Computed values

Within optB86b-vdW, 211 MAX phase Hf2AlC is found to have a density of states within about 0.2 eV of the Fermi energy of 0.290 states/eV per atom.
Mg1 O6 Sn1 Zn4 (space group P3, no. 143) was studied in PBEsol (remark: doubtful), where its directional harmonic mean hole mass ⟨1/m_h*⟩⁻¹ equals 4.395 m0.
ordered Sn0.75Ge0.25O2 (space group Pmmm, no. 47) (-1% (010) biaxial strain) was studied in HSE06@PBE, where its calculated electronic band gap equals 2.81 eV.
Within LAK, rock-salt cobalt monoxide (space group Fm-3m, no. 225) (under biaxial strain of +1.6% in the (110) plane, other dimensions fixed) (remark: not the ground state) is found to have a net magnetization of 1.50 μB/atom.
SrPbCu4O6 (space group C2/m) (-1.5% uniaxial strain along [100]) was studied in PBEsol, where its V/N equals 13.2 Å^3/atom.
As1 Mg1 Rb1 (space group P4/nmm, no. 129) was studied in r2SCAN, where its ΔH_f equals -0.83 eV atom⁻¹.
Co1 Fe8 (space group I4/mmm, no. 139) was studied in GAM, where its V/N equals 12.1 Å^3/atom.
tetragonal BaTiO3 (space group P4mm) was studied in MACE-MPA-0 (machine-learned potential), where its V/N equals 13.4 Å^3/atom. In the lab, it shows a volume of 12.81 Å³/atom (298 K, diffraction).